{"compound": "B1 lanthanum monoarsenide", "method": "PET-OMAD-S (machine-learned potential)", "volume [Å³/atom]": 29, "experiment": "volume = 28.72 Å³/atom (diffraction)"}
{"compound": "CdSnSb2", "space_group": "R3m", "system": "+0.75% uniaxial strain along [1-100]", "method": "LDA", "volume [Å³/atom]": 33}